Computed values

## CsCl-type RuAl
r2SCAN results
atomic volume: 13.3 Å3/atom
expt.: volume = 13.39 Å³/atom (diffraction)

## NaCl-type LaS, pressure: 2 GPa
PBE+D3 results
atomic volume: 24.2 Å3/atom
expt.: LaS (Fm-3m) at ambient pressure: volume = 25.08 Å³/atom (diffraction)